Simulation summary

* rock-salt ScN (Fm-3m), +2.25% biaxial strain in the (001) plane: r²SCAN mean atomic volume 11.8 Å³/atom [experimental value: unstrained ScN (Fm-3m): volume 10.94 Å³/atom (diffraction)]
* Heusler LuCu2In (Fm-3m): PET-OMAD-S (machine-learned potential) mean atomic volume 16.9 Å³/atom [experimental value: volume 17.24 Å³/atom (diffraction)]
* layered LiRhO2 (R-3m), -2% biaxial strain in the (0001) plane: PET-OMAD-S (machine-learned potential) mean atomic volume 9.1 Å³/atom
* zinc-blende BP (F-43m), -2.4% biaxial strain in the (001) plane: PET-OMat-S (machine-learned potential) mean atomic volume 11.3 Å³/atom [experimental value: unstrained BP (F-43m): volume 11.68 Å³/atom (diffraction)]
* CuPt-type PtAg: revPBE mean atomic volume 16.8 Å³/atom
* ZrW2 (Fd-3m), -0.5% biaxial strain in the (110) plane: MACE-MPA-0 (machine-learned potential) mean atomic volume 18.7 Å³/atom [experimental value: unstrained ZrW2 (Fd-3m): volume 18.36 Å³/atom (diffraction)]
* calcite-type CdCO3: MACE-MPA-0 (machine-learned potential) mean atomic volume 12.0 Å³/atom [experimental value: volume 11.39 Å³/atom (diffraction)]
* tetragonal Hg2SeS (P-4m2): Stillinger-Weber (force field) mean atomic volume 26.6 Å³/atom
* fluorite CdF2 (Fm-3m), at 5 GPa: DFT-LDA mean atomic volume 11.9 Å³/atom [experimental value: CdF2 (Fm-3m) at ambient pressure: volume 13.03 Å³/atom (diffraction)]
* zinc-blende GaSb (F-43m), -0.75% biaxial strain in the (110) plane: GGA-PBEsol mean atomic volume 28.1 Å³/atom
* In2AlN3 (I-4m2): GGA-PBEsol mean atomic volume 13.6 Å³/atom
* tetragonal HfZr2AlN4 (I-4m2): GGA-PBE mean atomic volume 11.4 Å³/atom
* rutile SnO2 (P42/mnm): revPBE+D3(BJ) mean atomic volume 12.8 Å³/atom [experimental value: volume 11.91 Å³/atom (diffraction)]
* NbC2 (P6/mmm): r²SCAN mean atomic volume 9.1 Å³/atom
* hexagonal TaN (P6_3/mmc): GGA-PBE mean atomic volume 10.9 Å³/atom [experimental value: volume 9.89 Å³/atom (diffraction)]
* cubic K3Sb (Fm-3m): GGA-PBEsol (remark: doubtful) mean atomic volume 36.2 Å³/atom [experimental value: volume 38.29 Å³/atom (diffraction)]
* AlB2-type NbB2 (P6/mmm), at 8 GPa: GGA-PBEsol mean atomic volume 8.9 Å³/atom
* trigonal YGaN2 (P3m1): GGA-PBEsol mean atomic volume 14.6 Å³/atom
* MgO: GGA-PBEsol mean atomic volume 9.3 Å³/atom [experimental value: volume 9.34 Å³/atom (diffraction)]
* Al: GGA-PBEsol mean atomic volume 16.2 Å³/atom [experimental value: volume 16.41 Å³/atom (diffraction)]
* GaAl2P2Sb (P3m1), +1% uniaxial strain along [0001]: DFT-LDA mean atomic volume 22.6 Å³/atom
* B1 BaSe, -1% biaxial strain in the (001) plane: SevenNet-0+D3(BJ) (machine-learned potential) mean atomic volume 35.1 Å³/atom [experimental value: unstrained BaSe (Fm-3m): volume 35.94 Å³/atom (diffraction)]
* rock-salt YS (Fm-3m): DFT-LDA mean atomic volume 19.9 Å³/atom [experimental value: volume 20.65 Å³/atom (diffraction)]
* rhombohedral HfSiC2 (R3m): optB88-vdW mean atomic volume 13.1 Å³/atom